DFT results

Task: estimate the PBEsol result for Co2RuPd2Si5 in P4mm.
Answer: density 7.817 g/cm³, mean distance to the nearest neighbour 2.465 Å, lattice constant a 2.851 Å, lattice constant c 14.96 Å and mean distance from the Ru site to its 12 nearest neighbours 2.619 Å

Q: What does r²SCAN give for pyrochlore Bi2Sn2O7 in Fd-3m?
A: The density is 8.466 g/cm³, the mean distance to the nearest neighbour is 2.133 Å, the lattice constant a is 10.64 Å and the mean distance from the Sn site to its 6 nearest neighbours is 2.069 Å.

Task: estimate the PBE result for MgPb in R-3m.
Answer: density 7.135 g/cm³, mean distance to the nearest neighbour 3.199 Å, lattice constant a 3.563 Å, lattice constant c 14.70 Å and mean distance from the Mg site to its 12 nearest neighbours 3.381 Å

Q: What does PBEsol give for MnBO3 in R-3?
A: The density is 4.329 g/cm³, the mean distance to the nearest neighbour is 1.506 Å, the lattice constant a is 4.585 Å, the lattice constant c is 14.38 Å and the mean distance from the Mn site to its 6 nearest neighbours is 2.007 Å.

Q: What does PBEsol give for Sr₂CuSbO₆ in Fm3̄m, no. 225 (+1% [001] uniaxial strain)?
A: The density is 6.188 g/cm³, the mean distance to the nearest neighbour is 2.118 Å, the shortest distance from Cu to its first shell of neighbours is 1.940 Å, the longest distance from Cu to its first shell of neighbours is 2.000 Å and the mean transverse strain is -0.406 %.

Task: estimate the PBE result for Sr₂ZrSnO₆ in P4/mmm, no. 123.
Answer: density 5.656 g/cm³, mean distance to the nearest neighbour 2.226 Å, lattice constant a 4.145 Å, lattice constant c 8.222 Å and mean distance from the Sr site to its 12 nearest neighbours 2.923 Å

Task: estimate the PBEsol result for In₂Ga₃As₅ in R3m, no. 160.
Answer: density 5.422 g/cm³, mean distance to the nearest neighbour 2.497 Å, lattice constant a 4.125 Å, lattice constant c 50.72 Å and mean distance from the As site to its 4 nearest neighbours 2.531 Å

Q: What does rev-vdW-DF2 give for Sn₂Ta₂TiSe₁₀ in P3m1, no. 156?
A: The density is 6.750 g/cm³, the mean distance to the nearest neighbour is 2.646 Å, the lattice constant a is 3.645 Å and the mean distance from the Sn site to its 6 nearest neighbours is 2.688 Å.

Task: estimate the PBE result for LaLu₂ScO₆ in P3m1, no. 156.
Answer: density 7.848 g/cm³, mean distance to the nearest neighbour 2.228 Å, lattice constant a 3.637 Å, lattice constant c 11.63 Å and mean distance from the Lu site to its first shell of neighbours 2.264 Å

Q: What does PBE give for In₃BN₄ in Cmc2₁, no. 36?
A: The density is 6.717 g/cm³, the mean distance to the nearest neighbour is 1.867 Å, the lattice constant a is 6.772 Å, the lattice constant b is 11.61 Å, the lattice constant c is 5.171 Å and the mean distance from the In site to its 4 nearest neighbours is 2.184 Å.

Q: What does PBEsol give for Li₂PbSrH₆ in P4/mmm, no. 123?
A: The density is 4.988 g/cm³, the mean distance to the nearest neighbour is 2.016 Å, the lattice constant a is 3.747 Å, the lattice constant c is 7.463 Å and the mean distance from the Pb site to its 12 nearest neighbours is 2.664 Å.

Q: What does LDA give for PtAg₂Ir₃ in P4mm, no. 99?
A: The density is 18.53 g/cm³, the mean distance to the nearest neighbour is 2.699 Å, the lattice constant a is 2.730 Å, the lattice constant c is 11.87 Å and the mean distance from the Ir site to its first shell of neighbours is 2.773 Å.

Q: What does PBE give for Li₃SbTe₄ in I4̄2m, no. 121?
A: The density is 4.135 g/cm³, the mean distance to the nearest neighbour is 2.751 Å, the lattice constant a is 6.547 Å, the lattice constant c is 12.23 Å and the mean distance from the Sb site to its 4 nearest neighbours is 2.774 Å.

Task: estimate the PBEsol result for CaCu₂Si₂ in I4/mmm, no. 139.
Answer: density 4.697 g/cm³, mean distance to the nearest neighbour 2.510 Å, lattice constant a 4.014 Å, lattice constant c 9.799 Å and mean distance from the Cu site to its 4 nearest neighbours 2.375 Å
Measurements on it find a = 4.04, c = 10 Å (diffraction).

Q: What does PBE give for Li₃SbNi₂O₆ in C2/c, no. 15?
A: The density is 4.997 g/cm³, the mean distance to the nearest neighbour is 2.008 Å, the lattice constant a is 9.979 Å, the lattice constant b is 9.077 Å, the lattice constant c is 5.264 Å and the β of the conventional cell is 97.11 °.

Task: estimate the PBE+D3(BJ) result for SbNbP₂I₂ in P6̄m2, no. 187.
Answer: density 6.272 g/cm³, mean distance to the nearest neighbour 2.751 Å, lattice constant a 3.586 Å, lattice constant c 12.61 Å and mean distance from the I site to its 3 nearest neighbours 2.830 Å

Task: estimate the PBE result for CuCdC2O6 in R-3.
Answer: density 4.541 g/cm³, mean distance to the nearest neighbour 1.486 Å, lattice constant a 4.850 Å, lattice constant c 15.94 Å and mean distance from the Cu site to its 6 nearest neighbours 2.136 Å

Task: estimate the r²SCAN result for TaNbS₅ in Pm, no. 6.
Answer: density 4.184 g/cm³, mean distance to the nearest neighbour 2.381 Å, lattice constant a 4.893 Å, lattice constant b 4.747 Å, lattice constant c 7.811 Å and β of the conventional cell 108.2 °

Task: estimate the PBE+D3(BJ) result for TaTiS4 in P-6m2.
Answer: density 5.323 g/cm³, mean distance to the nearest neighbour 2.447 Å, lattice constant a 3.302 Å, lattice constant c 11.80 Å and mean distance from the Ti site to its 6 nearest neighbours 2.426 Å

Q: What does PBE give for BaSrBi₄O₁₂ in P2/m, no. 10?
A: The density is 6.611 g/cm³, the mean distance to the nearest neighbour is 2.204 Å, the lattice constant a is 5.652 Å, the lattice constant b is 9.824 Å, the lattice constant c is 5.668 Å and the β of the conventional cell is 90.05 °.

Task: estimate the PBE result for ScSn₂NbO₆ in Amm2, no. 38.
Answer: density 5.427 g/cm³, mean distance to the nearest neighbour 2.000 Å, lattice constant a 8.004 Å, lattice constant b 5.929 Å, lattice constant c 6.077 Å and mean distance from the Sn site to its 3 nearest neighbours 2.282 Å

Task: estimate the PBEsol result for NiS in P6₃/mmc, no. 194.
Answer: density 5.088 g/cm³, mean distance to the nearest neighbour 2.126 Å, lattice constant a 3.604 Å, lattice constant c 15.79 Å and mean distance from the Ni site to its first shell of neighbours 2.163 Å
Experimentally, NiS (phase not stated) has a density of 5500 kg/m³.

Q: What does PBE+D3(BJ) give for NbPt₂SeTe₅ in P3m1, no. 156?
A: The density is 9.121 g/cm³, the mean distance to the nearest neighbour is 2.691 Å, the lattice constant a is 3.916 Å, the lattice constant c is 16.45 Å and the mean distance from the Nb site to its 6 nearest neighbours is 2.763 Å.

Q: What does PBE give for MgCdS2 in R3m?
A: The density is 3.395 g/cm³, the mean distance to the nearest neighbour is 2.498 Å, the lattice constant a is 4.112 Å, the lattice constant c is 40.25 Å and the mean distance from the S site to its 4 nearest neighbours is 2.518 Å.

Q: What does r²SCAN give for HfTa2 in Fd-3m?
A: The density is 15.07 g/cm³, the mean distance to the nearest neighbour is 2.920 Å, the lattice constant a is 7.809 Å and the mean distance from the Ta site to its 6 nearest neighbours is 2.761 Å.

Task: estimate the r²SCAN result for SnSi₁₁ in C222, no. 21.
Answer: density 3.630 g/cm³, mean distance to the nearest neighbour 2.493 Å, lattice constant a 2.718 Å, lattice constant b 6.854 Å, lattice constant c 21.00 Å and mean distance from the Sn site to its 6 nearest neighbours 2.792 Å

Q: What does PBE give for Fe4Co3Pd in Cmmm?
A: The density is 8.672 g/cm³, the mean distance to the nearest neighbour is 2.474 Å, the lattice constant a is 5.843 Å, the lattice constant b is 11.52 Å, the lattice constant c is 2.881 Å and the mean distance from the Pd site to its 14 nearest neighbours is 2.722 Å.

Q: What does PBEsol give for YInAlP₃ in I4mm, no. 107?
A: The density is 4.548 g/cm³, the mean distance to the nearest neighbour is 2.577 Å, the lattice constant a is 3.834 Å, the lattice constant c is 16.07 Å and the mean distance from the P site to its first shell of neighbours is 2.660 Å.

Q: What does PBEsol give for ZrVWC₂ in R3m, no. 160?
A: The density is 9.685 g/cm³, the mean distance to the nearest neighbour is 2.124 Å and the lattice constant a is 3.094 Å.

Task: estimate the PBEsol result for Sc₂CrN₂O₂ in P6̄m2, no. 187.
Answer: density 4.397 g/cm³, mean distance to the nearest neighbour 2.018 Å, lattice constant a 3.113 Å, lattice constant c 9.089 Å and mean distance from the Cr site to its 3 nearest neighbours 1.797 Å

Q: What does PBEsol give for Ag₂Cd in I4/mmm, no. 139?
A: The density is 10.29 g/cm³, the lattice constant a is 3.354 Å, the lattice constant c is 9.413 Å and the mean distance from the Ag site to its 10 nearest neighbours is 2.901 Å.

Task: estimate the PBE result for BaCd₃S₄ in Pm3̄m, no. 221.
Answer: density 5.057 g/cm³, mean distance to the nearest neighbour 2.914 Å, lattice constant a 5.828 Å and mean distance from the S site to its 6 nearest neighbours 2.914 Å